Calculated properties

AlPO4 (P-4m2) | r2SCAN | ε<sub>∞</sub> (r2SCAN) 2.67 [experimental value: AlPO4 (P3221): electronic permittivity = 2.32 (in the basal plane, optical value quoted from Weber's handbook)]
CaCoBH (P4/nmm, no. 129) | r2SCAN | magnetization M 0.00 μB per atom